Pb3Te4 (C2/m) was studied in vdW-DF2, where its computed bandgap energy equals 0.0 eV.
Within PET-MAD-S 1.6 (machine-learned potential), PX-phase PbTiO3 (I4/m) (at 5 GPa) is found to have a V/N of 14 A^3/atom. Experimentally, PbTiO3 (I4/m) at ambient pressure has a volume of 14.65 Å³/atom (293 K, diffraction).
ruthenium tetroxide (C2/c) (+2% (001) biaxial strain, out-of-plane dimension fixed) was studied in r2SCAN+D3(BJ), where its computed lowest direct bandgap equals 2.683 eV.
BaTi2O5 (Pnma) (-0.8% uniaxial strain along [010]) was studied in r2SCAN, where its average electron effective mass equals 1.98 mₑ.
Within MACE-MPA-0 (machine-learned potential), Sr2SnSb2 (Cmc21) is found to have a V/N of 35 A^3/atom.
Within r2SCAN, PtPd3Ni2Si3 (Amm2) ((001) biaxial strain, ε = +1.5%) is found to have an electronic DOS in a window of about ±0.2 eV centered on the Fermi energy of 0.239 states/eV per atom, an E_strain of 3.849 meV per atom and a mean in-plane stress σ∥ (positive = tensile) of 3.191 GPa.
Within TM, Pb4CdSe5 (I4/mmm) (remark: doubtful: it includes the strain energy of another functional's geometry) is found to have an E_form of -0.5 eV/atom.
CaVO2H (P4/mmm) was studied in HSE06, where its V/N equals 11 A^3/atom.
Within HSE06, Au2Cu3NiIn2 (Amm2) is found to have a computed bandgap energy of 0.0 eV.
Within r2SCAN, GeCu2O4 (C2/c) ((110) biaxial strain, ε = -0.5%) is found to have a magnetization M of 0.0 μB/atom.
C4H12Br4FeP (F-43m) (at a pressure of 2 GPa) was studied in HSE06+D3, where its computed bandgap energy equals 3.0 eV.
Within HSE06, CaK2Se2 (P-3m1) ((10-10) biaxial strain, ε = +0.8%) is found to have a computed lowest direct bandgap of 3.003 eV, an E_strain of 0.496 meV per atom and a mean in-plane stress σ∥ (positive = tensile) of 0.250 GPa.
Within r2SCAN0, Bi2ScSbTe6 (Pm) is found to have a computed lowest direct bandgap of 1.839 eV.
Within PET-OMat-S (machine-learned potential), Hf3NbZn8 (P3m1) (remark: without LO-TO splitting) is found to have a highest optical phonon frequency at Γ of 275 cm^-1.
uranium trisilicide (Pm-3m) ((001) biaxial strain, ε = +1.5%) was studied in PBEsol, where its V/N equals 16 A^3/atom. Experiment gives unstrained USi3 (Pm-3m) a volume of 16.44 Å³/atom (diffraction).
C8H10 (P21/c) (at 4 GPa) was studied in HSE06+D3 (remark: doubtful), where its harmonic average of the effective mass of holes over crystal directions equals 3.058 mₑ.
Ti3Mo2Ru5 (P4/mmm) was studied in PBEsol, where its E_form equals -0.3 eV/atom.
alpha-TeO2 (P41212) (+2% biaxial strain in the (001) plane) was studied in DD-RSH-CAM, where its computed lowest direct bandgap equals 4.774 eV and its median of the energy distribution of optical transitions equals 8.083 eV. Measurements on unstrained TeO2 (alpha-TeO2 (paratellurite), P41212) find a smallest direct gap of 3.79 eV (powder, diffuse reflectance spectroscopy).
Co4Pt3Mn2 (C2/m) ((001) biaxial strain, ε = -3.6%) was studied in HSE06, where its electronic DOS in a window of about ±0.2 eV centered on the Fermi energy equals 0.299 states/eV per atom, its spin polarization near EF equals -28.99 % and its max. atomic spin moment ms equals 3.852 μB.
WIrO4 (Cmmm) ((100) biaxial strain, ε = -0.5%) was studied in PET-OMAD-S (machine-learned potential), where its E_strain equals 0.940 meV per atom and its mean in-plane stress σ∥ (positive = tensile) equals -2.858 GPa.
Within PBEsol, Sc4SnSe3 (Cmmm) is found to have a V/N of 21 A^3/atom.
Within SCAN, Ti2TaIr (P4/mmm) is found to have an electronic DOS in a window of about ±0.2 eV centered on the Fermi energy of 0.886 states/eV per atom and a ⟨vF⟩ of 3.601 10⁵ m/s.
zinc selenide (R-3m) was studied in r2SCAN (remark: doubtful: it includes the strain energy of another functional's geometry), where its E_form equals -0.7 eV/atom. When ZnSe (F-43m) is measured, the formation enthalpy is -163.2 kJ/mol (298 K).
Within r2SCAN+SOC, RaMgAsH (P3m1) is found to have a harmonic average of the effective mass of holes over crystal directions of 0.800 mₑ.